- PbCs2F6 (P-3m1), under an applied pressure of 1.5 GPa: DFT (r2SCAN) theoretical minimum direct band gap 4.606 eV
- Ga2InP2Sb (Imm2): MS2 conduction-band effective mass 0.07 m_0
- Pd3TiSi8 (Pm-3m), using the NiPd3Si8 cell parameters: SevenNet-0 (machine-learned potential) lowest optical phonon frequency at Γ (imaginary shown as negative) -79.69 cm⁻¹
- rhombohedral double perovskite BiBa2SbO6, using the Sr2BiSbO6 cell parameters: hybrid DFT (HSE06) (remark: without LO-TO splitting) top zone-centre optical mode 754 cm⁻¹
- Ni9FeV2 (Immm): N12 formation energy -0.15 eV atom⁻¹
- HfS2 (C2/m): r2SCAN+D3(BJ) V/N 22.6 Å³/atom
- TlKO2 (P-3m1): DFT (PBEsol) lowest optical phonon frequency at Γ (imaginary shown as negative) 68.78 cm⁻¹
- AlHgZnKS4 (C2): PET-MAD-S 1.6 (machine-learned potential) (remark: doubtful: the cell and its end members may not have kept one structure) KHg2AlS4–KZn2AlS4 mixing energy (I222 endmembers as reference) 7.359 meV/atom
- Zn2Mg2S3Te (Amm2), under an applied pressure of 4 GPa: hybrid DFT (HSE06) d_max from S to its first coordination shell 2.461 angstrom, (V − V_0)/V_0 -6.003 %
- Ti3Nb3Au2 (R32): hybrid DFT (HSE06) DOS within ~0.2 eV of E_F 0.442 states/eV per atom
- Au2CuIn2Sn (R3m): PET-MAD-S 1.6 (machine-learned potential) (remark: without LO-TO splitting) top zone-centre optical mode 169 cm⁻¹
- SnLaC (P4/nmm): GAM DOS within ~0.2 eV of E_F 0.748 states/eV per atom
- Zn5SSe4 (I-4m2): Stillinger-Weber (force field) V/N 22.2 Å³/atom
- Sn2K2Se5O (P1): DFT (PBEsol) (remark: doubtful: it relaxed to a cell whose proportions differ from the given one's by over 8%) θ_D from the mean sound velocity 138.4 K
- V2Ti2CN (Imm2): DFT (r2SCAN) formation energy -0.96 eV atom⁻¹
- MgSnN2 (magnesium tin nitride) (P3m1): DFT (r2SCAN) ρ 5.062 g/cm³, average nearest-neighbor distance 2.046 angstrom, lattice parameter a 3.422 angstrom, unit cell dimension c 5.531 angstrom, average first-shell bond length around the Sn site 1.995 angstrom
- W2ZrN3 (R32), using the TiW2N3 cell parameters: optB88-vdW DOS within ~0.4 eV of E_F 0.322 states/eV per atom
- AlCo2Si2 (P-3m1): r2SCAN+SOC DOS within ~0.2 eV of E_F 0.286 states/eV per atom
- CdSrO2 (R-3m): DFT (PBEsol) lowest optical phonon frequency at Γ (imaginary shown as negative) 97.52 cm⁻¹, average ε_∞ 4.906, direction-averaged n(0) 2.215, birefringence Δn (n_e − n_o) -0.078
- Pt2AuZn (Pmm2): SevenNet-0 (machine-learned potential) V/N 15.8 Å³/atom
- Mg3Sr3As4P2 (P-62m): DFT (PBEsol) (remark: doubtful: the cells may differ in a second way, such as a distortion that only some of them made, so their differences needn't come from the stated change; without LO-TO splitting) top zone-centre optical mode 398 cm⁻¹
- Si3GeSn2 (I-4m2), ε_biax = +3% in the (001) plane, all other strains zero: hybrid DFT (HSE06) theoretical VBM–CBM gap 0.52 eV
- Sr2As2O2TeSe2 (C2/m): DD-r2SCANH+SOC theoretical VBM–CBM gap 1.14 eV
- AgCu4Sr (R3m): PBEsol+D3(BJ) V/N 15.5 Å³/atom
- CuPdSc2 (P4/mmm): DFT (PBEsol) formation energy -0.59 eV atom⁻¹
- HfCo2Ga (Fm-3m), -3% uniaxial strain along [111]: r2SCAN+SOC net magnetization 0.26 Bohr magnetons per atom [lab value: unstrained HfCo2Ga (Fm-3m): saturation moment per atom 0.15 μB]
- PbNi2O4 (Fd-3m): DFT (PBEsol) (remark: doubtful) V/N 11.6 Å³/atom
- Au2Mo (C2/c): DFT (PBEsol) DOS within ~0.2 eV of E_F 0.958 states/eV per atom, isotropically averaged Drude plasma energy 3.471 eV, direction-averaged ρλ 12.21 10⁻¹⁶ Ω m²
- NiGa2Se4 (P-42m): PET-OMat-S (machine-learned potential) lowest optical phonon frequency at Γ (imaginary shown as negative) 67.22 cm⁻¹
- MnCoRhSn (Pmmm): optB88-vdW net magnetization 1.20 Bohr magnetons per atom [lab value: MnCoRhSn (F-43m): saturation moment per atom 1.208 μB (5 K, SQUID magnetometry)]
- Zn2SeCl2 (P-3m1): M06-SX theoretical VBM–CBM gap 1.81 eV
- Ag2RhTi (I4/mmm): hybrid DFT (HSE06) DOS within ~0.2 eV of E_F 0.324 states/eV per atom, mean Fermi velocity ⟨v_F⟩ 4.982 10⁵ m/s